Simulation summary

compound; space group; case; measured; functional; remark; result
BaAu2GeS4; I222; -; -; r2SCAN and r2SCAN+rVV10; signs depend on the cell's orientation; "ionic part of the EO coefficient r41 -4.06 pm/V; ionic part of the EO coefficient r52 -0.91 pm/V; ionic part of the EO coefficient r63 -0.28 pm/V"
Y₃WO₆(BO₃); P6₃, hexagonal; 300 K; -; r²SCAN; -; "single-grain lattice thermal conductivity κ_l (a axis, 100 nm grain) 1.7 W m-1 K-1; b-axis lattice thermal conductivity of a single 100 nm grain 1.7 W m-1 K-1; c-axis lattice thermal conductivity of a single 100 nm grain 2.6 W m-1 K-1"
ZnSeO3; P21/c; at 600 K; -; r²SCAN; -; "cubic anharmonic force as a percentage of the harmonic force at classical thermal displacements 23; percentage share of four-phonon interactions in the scattering of heat-conducting phonons 25; Wigner coherence term as a percentage of total κ_L 29"
GeV₂O₄F₂; Pnma, orthorhombic; -; volume 11.33 Å³/atom (diffraction); r2SCAN+U; -; volume per atom 11.5 A^3/atom
LiBaSb; P6₃/mmc, hexagonal; 300 K; -; r2SCAN+rVV10; -; "κ_L 3.7 W m-1 K-1; isotopically pure lattice thermal conductivity 3.9 W m-1 K-1; lattice thermal conductivity of a polycrystal with 100 nm grains 2.8 W m-1 K-1; thermal diffusivity of the lattice 3.0 mm²/s; constant-volume heat capacity 1.23 MJ/(m³ K); C_v-weighted anharmonic phonon linewidth as % of frequency 0.77"
Mo₂Si; I4/mcm, tetragonal; -; -; r²SCAN; -; energy of the highest-frequency phonon mode 61 meV
wurtzite AlSb; P63mc; -; -; r2SCAN+rVV10 and r2SCAN; signs depend on the cell's orientation; "piezoelectric constant d15 -0.1 pC/N; piezoelectric constant d31 0.3 pC/N; piezoelectric constant d33 -1.0 pC/N"
ordered ZnGe₀.₅Si₀.₅As₂; I4̄, tetragonal; -; -; r2SCAN + SOC; The undoped crystal's own electrons and holes change the coefficient by 10 μV/K or more up to 10¹⁸ per cm³ at 900 K, and the second set's often at heavier doping and lower temperature too. Those values hang on the gap, and on giving electrons and holes the same relaxation time. r2SCAN usually makes a gap too narrow. HSE06 gives these bands a gap of 1.34 eV; "σ_a/τ (undoped, 600 K) 0.00053 ×10¹⁸ per Ω m s; σ_a/τ (undoped, 900 K) 0.022 ×10¹⁸ per Ω m s; relaxation-time-normalized electrical conductivity of the undoped crystal parallel to the c axis at 600 K 0.00056 ×10¹⁸ per Ω m s; relaxation-time-normalized electrical conductivity of the undoped crystal parallel to the c axis at 900 K 0.023 ×10¹⁸ per Ω m s"
BaSrSiO₄; P2₁2₁2₁, orthorhombic; -; -; r²SCAN; -; "F_vib(50 K) 67 meV per atom; F_vib(100 K) 65 meV per atom; F_vib(200 K) 53 meV per atom; F_vib(298 K) 33 meV per atom; F_vib(600 K) -64 meV per atom; F_vib(1000 K) -247 meV per atom"
BaHgS₂; Pmc2₁, orthorhombic; -; -; r2SCAN and r2SCAN+rVV10; -; "refractive index for light polarized along the a axis 2.453; refractive index n_b (E ∥ b) 2.475; refractive index for polarisation parallel to the c-axis 2.493"
Pt₂Si; P6̄2m, hexagonal; -; -; HSE06 + SOC; -; "intrinsic carrier concentration n_i at T = 300 K 1.7e+21 cm⁻³; intrinsic carrier concentration n_i at T = 600 K 1.7e+21 cm⁻³; intrinsic carrier concentration n_i at T = 900 K 1.8e+21 cm⁻³"
As₂Se₃; P1̄, triclinic; -; "As2Se3 (amorphous): refractive index 2.7 (at 24690 nm); As2Se3 (phase not stated): electronic permittivity 10.5 (along a, 300 K)"; HSE; -; "high-frequency dielectric constant 7.19; n 2.68; linear birefringence 0.365; below-gap reflectance 0.208; electronic polarisability 22.3 Å³ per formula unit"
C6H16Cl2N2O3; P21; -; -; r2SCAN and r2SCAN+rVV10; -; "high-frequency dielectric constant 2.63; lattice contribution to the static dielectric constant 2.10; n 1.62; linear birefringence 0.056; below-gap reflectance 0.056; electronic polarisability 20.6 Å³ per formula unit"
Sr2CoMoO6; P-1; -; -; r2SCAN+U; -; volume per atom 12.4 A^3/atom
ordered W₀.₇₅Mo₀.₂₅Te₀.₅Se₁.₅; P6̄m2, hexagonal; -; -; r2SCAN + SOC; The undoped crystal's own electrons and holes change the coefficient by 10 μV/K or more up to 10¹⁸ per cm³ at 600 K and up to 10¹⁹ at 900 K, and the second set's often at heavier doping and lower temperature too. Those values, of which some even have their sign reversed, hang on the gap, and on giving electrons and holes the same relaxation time. r2SCAN usually makes a gap too narrow. HSE06 gives these bands a gap of 1.08 eV; "σ/τ at zero doping and T = 600 K 0.0061 ×10¹⁸ per Ω m s; σ/τ at zero doping and T = 900 K 0.14 ×10¹⁸ per Ω m s"
Cu₂MgSiSe₄; Pmn2₁, orthorhombic; holes; -; r2SCAN + SOC; -; "Seebeck coefficient S at T = 300 K and doping concentration 1e+18 cm⁻³ 503 μV/K; Seebeck coefficient S at T = 300 K and doping concentration 1e+19 cm⁻³ 309 μV/K; Seebeck coefficient S at T = 300 K and doping concentration 1e+20 cm⁻³ 143 μV/K; Seebeck coefficient S at T = 300 K and doping concentration 1e+21 cm⁻³ 63 μV/K"